{"formula": "triclinic GaIn3P4", "sg": "P1, no. 1", "case": "Ti(In) (site 3 of 3), 1-in-12 replacement", "xc": "PET-OMat-S (machine-learned potential)", "substitution energy E_sub [eV]": -0.38}
{"formula": "rhombohedral ZnCdSSe", "sg": "R3m, no. 160", "xc": "DFT (PBE)", "calculated min. direct gap [eV]": 0.748, "measured": "Cd0.5Zn0.5S0.5Se0.5 (wurtzite, P63mc): band gap = 2.45 eV (film, 300 K, optical transmission)"}
{"formula": "rhombohedral In2SeS", "sg": "R3m, no. 160", "case": "two-dimensional structure, 4-layer", "xc": "GLLB-SC", "calculated min. direct gap [eV]": 1.546}
{"formula": "monoclinic Ge2STe", "sg": "Cm, no. 8", "xc": "DFT (PBEsol)", "unit-cell edge length a [Å]": 7.100, "b [Å]": 3.976, "lattice parameter c [Å]": 6.798, "volumetric mass density [g cm⁻³]": 5.594, "⟨dNN⟩ [Å]": 2.594, "∠(a, c) of the conventional cell [°]": 109.4}
{"formula": "Li6ZnGa2", "sg": "C2/m", "xc": "AM05", "DOS within ~0.4 eV of EF [states/eV per atom]": 0.362}
{"formula": "cubic GaIn", "sg": "Pm-3m, no. 221", "xc": "DFT (r2SCAN)", "calculated E_gap [eV]": 0.00}
{"formula": "SnGe3Si8", "sg": "P1", "xc": "GFN1-xTB (tight binding)", "atomic volume [Å3/atom]": 23.2}
{"formula": "trigonal IrTe2", "sg": "P-3m1, no. 164", "case": "(10-10) surface plane, 3.4 Å thick film", "xc": "DFT (PBE)", "⟨dNN⟩ [Å]": 2.585, "height difference between the highest and lowest nuclei in the film [Å]": 1.446, "separation of the closest pair of atoms [Å]": 2.585}